We ran DFT-LDA on cubic Li4Zn4PN3 (space group P-43m) and found that its isotropic shear modulus μ (Hill approximation) is 68.76 GPa, its Young's modulus (Voigt–Reuss–Hill average) is 172.0 GPa, its maximum phonon frequency at Γ (simulation cell) is 587.4 cm-1, its alloy formation enthalpy from the F-43m parent compounds LiZnP and LiZnN is 107.0 meV/atom, its Poisson's ratio (Hill) is 0.251 and its vL (polycrystal) is 6.593 km/s.
We ran DFT (PBEsol) on perovskite KZnF3 (at a pressure of 12 GPa) and found that its isotropic shear modulus μ (Hill approximation) is 48.92 GPa, its Young's modulus (Voigt–Reuss–Hill average) is 130.9 GPa, its C11 is 232.3 GPa, its C12 is 85.43 GPa and its C44 is 37.06 GPa. In experiments on KZnF3 (Pm-3m) at ambient pressure, the shear modulus is 39.2 GPa (Voigt average of measured elastic constants), the C11 is 134.5 GPa, the C12 is 52.7 GPa and the C44 is 38.1 GPa.
When SbAuPdSn (space group P3m1) is calculated with SevenNet-l3i5 (machine-learned potential), the isotropic shear modulus μ (Hill approximation) is 15.48 GPa, the Young's modulus (Voigt–Reuss–Hill average) is 43.82 GPa, the C11 is 103.7 GPa, the C12 is 79.94 GPa, the C13 is 71.20 GPa and the C33 is 126.2 GPa.
We ran DFT (PBEsol) on cubic Zn3HgTe4 (space group P-43m) and found that its isotropic shear modulus μ (Hill approximation) is 20.63 GPa, its Young's modulus (Voigt–Reuss–Hill average) is 54.27 GPa, its maximum phonon frequency at Γ (simulation cell) is 182.0 cm-1, its alloy formation enthalpy from the F-43m parent compounds ZnTe and HgTe is 10.36 meV/atom, its Poisson's ratio (Hill) is 0.316 and its vL (polycrystal) is 3.463 km/s.
We ran DFT-LDA on rock salt KI and found that its isotropic shear modulus μ (Hill approximation) is 7.40 GPa, its Young's modulus (Voigt–Reuss–Hill average) is 19.25 GPa, its C11 is 40.90 GPa, its C12 is 3.83 GPa, its C44 is 3.55 GPa and its Poisson's ratio (Hill) is 0.302. Experiment gives it a shear modulus of 6.2 GPa (cubic), a Young's modulus of 14 GPa, a C11 of 27 GPa (single crystal, 298 K), a C12 of 4.3 GPa (cubic, single crystal, 298 K), a C44 of 3.7 GPa (295 K) and a Poisson's ratio of 0.289 (rock salt, single crystal, 295 K, Hill average of single-crystal constants, ultrasonic pulse).
When trigonal La2Se3 (space group P-3m1) is calculated with DFT (PBEsol), the isotropic shear modulus μ (Hill approximation) is 16.23 GPa, the Young's modulus (Voigt–Reuss–Hill average) is 44.07 GPa, the C11 is 84.52 GPa, the C12 is 54.96 GPa and the C13 is 47.27 GPa.
We ran DFT (PBEsol) on tetragonal Sc2InN3 (space group I4/mmm) (ε_[001] = -2.4%, uniaxial) and found that its isotropic shear modulus μ (Hill approximation) is 135.8 GPa, its Young's modulus (Voigt–Reuss–Hill average) is 334.9 GPa, its C11 is 382.9 GPa, its C12 is 78.81 GPa and its C13 is 137.1 GPa.
We ran DFT (PBEsol) on B1 LiH (at a pressure of 10 GPa) and found that its isotropic shear modulus μ (Hill approximation) is 65.25 GPa, its Young's modulus (Voigt–Reuss–Hill average) is 149.1 GPa, its C11 is 169.7 GPa, its C12 is 19.35 GPa and its C44 is 59.37 GPa. When LiH (Fm-3m) at ambient pressure is measured, the shear modulus is 35 GPa (polycrystal, 298 K, 7Li isotope, ultrasound), the Young's modulus is 79.3 GPa (polycrystal, 298 K, 7Li isotope, Voigt average of single-crystal constants, ultrasound), the C11 is 63.6 GPa (single crystal, ultrasonic sound velocity) and the C44 is 46.37 GPa (single crystal, 298 K, 7Li isotope, adiabatic). When LiH (NaCl type, Fm-3m) at ambient pressure is measured, the C12 is 14.8 GPa (single crystal, 298 K, 7Li isotope, ultrasonic).